Crystal  Symmetry  Case  Functional  Remark  Computed direct gap E_g,dir [eV]  expt.
zincblende GaSb  F-43m  -  r²SCAN  -  0.390  band gap 0.7 eV (cubic, 300 K)
AlIn2P2As  P3m1  under 6 GPa pressure  GW (G₀W₀@LDA)  -  1.324  -
AlB2N2As  Cm  lattice fixed to that of AlB2N2P  rVV10  -  1.358  -
Al3P2As  P3m1  -  PBEsol  -  2.326  -
Zn3CdS2Se2  R3m  biaxial ε_∥ = +2.4%, (11-20) plane  HSE06  -  2.073  -
orthorhombic tridymite (SiO2)  C2221  +1% uniaxial strain along [001]  HSE06@PBE  -  7.341  unstrained SiO2 (P42/mnm): optical gap 8.75 eV (single crystal, 290 K, optical absorption threshold)
MgZn3O4 (magnesium zinc oxide)  Amm2  under uniaxial strain of -3.6% in the [010] direction  LDA  -  1.123  Mg0.25Zn0.75O (alloy, wurtzite, P63mc): band gap 3.8 eV (film, 300 K, optical absorption)
layered LiCoO2  R-3m  +4.5% uniaxial strain along [0001]  GW (G₀W₀@PBEsol)  -  1.876  -
YIn4B3N8  P3m1  -  PBEsol  doubtful: the gap is so narrow that the bands may be crossed or inverted  0.072  -
HfSnPt2S8 (hafnium tin platinum sulfide)  C2/m  -  PBE  -  0.938  -
W3MoS8 (tungsten molybdenum sulfide)  Pmm2  -  HSE06@PBE  -  1.960  Mo0.25W0.75S2 (alloy, P63/mmc): band gap 2.27 eV (1 layer, 300 K, scanning tunnelling spectroscopy)
ZrSnSi2O8  I-4m2  -  HSE06  -  4.670  -
TiSiC2  P3m1  under uniaxial strain of -2.4% in the [11-20] direction  PBEsol  -  0.730  -
GeBiSbSe4  -  freestanding sheet  PBE  doubtful: the gap is so narrow that the bands may be crossed or inverted  0.422  -
Ge2SeTe  Cm  -  PBE0@PBE  -  1.522  -
2H-MoTe2  P63/mmc  under uniaxial strain of +1.2% in the [1-100] direction  vdW-DF-cx  -  0.959  unstrained MoTe2 (P63/mmc): smallest direct gap 1.03 eV (room-temperature photoluminescence)